DFT results

Sc₃AlO₆ (Cm) by DFT (PBE) => mean electron effective mass 1.64 electron masses
Pd2Ni2GeSi3 (Pm), +1% biaxial strain in the (001) plane by SCAN => density of states within about 0.2 eV of the Fermi level 0.296 states/eV per atom
Ag₂CuIn (P3m1), +2.25% shear, axes [11-20] and [0001] by DFT (PBE) => density of states within about 0.2 eV of the Fermi level 0.292 states/eV per atom, mean Fermi velocity 10.28 10⁵ m/s
InGaSe2 (R3m), +2% biaxial strain in the (0001) plane by PET-MAD-S 1.6+D3(BJ) (machine-learned potential) (remark: without LO-TO splitting) => highest zone-center phonon frequency 261 cm⁻¹
Na2O (Pn-3m) by DFT (r2SCAN) => volume 20.7 Å³ per atom [observed: Na2O (Fm-3m): volume = 14.25 Å³/atom (diffraction)]
Nb₂F (Fmmm) by LAK => volume 17.0 Å³ per atom
C15 CaAl₂ by DFT (r2SCAN) => density of states within about 0.2 eV of the Fermi level 0.430 states/eV per atom, melting point 1425 K [observed: melting point = 1353 K]
RbGaMnO₄ (Imm2) by PBE+U => lattice constant a 5.625 Å, lattice constant b 8.991 Å, lattice constant c 10.20 Å
W2B (Pbcn), on the lattice of W2C by DFT (r2SCAN) => mean distance to the nearest neighbour 2.117 Å, mean distance from the B site to its 6 nearest neighbours 2.128 Å
RuB2 (Pmmn) by DFT (r2SCAN) => density of states within about 0.2 eV of the Fermi level 0.190 states/eV per atom, melting point 1875 K [observed: melting point = 1600 °C, or 1873 K (incongruent)]
C15 Laves phase TaV₂, (001) in-plane biaxial strain of -3% by SevenNet-0 (machine-learned potential) => energy relative to the unstrained cell 19.64 meV/atom, mean in-plane stress, positive in tension -6.796 GPa
Mg4CdZnAs4 (Pm) by DFT (PBEsol) (remark: doubtful) => mean electron effective mass 0.05 electron masses
SiO₂ (Pnma) by TPSS (remark: doubtful: it includes the strain energy of another functional's geometry) => formation energy -2.73 eV per atom [observed: SiO2 (P3121): formation enthalpy = -910.9 kJ/mol, or -3.147 eV/atom (298 K, Kubaschewski thermochemical tables)]
LiPO3 (R3m) by GW (G0W0 from PBEsol) => calculated smallest direct gap 6.743 eV
GaAlO₃ (R3m), (11-20) in-plane biaxial strain of +1.6% by TASK => mean electron effective mass 0.35 electron masses
Pd₂PSb₂Br (P2₁) by vdW-DF => calculated band gap 0.00 eV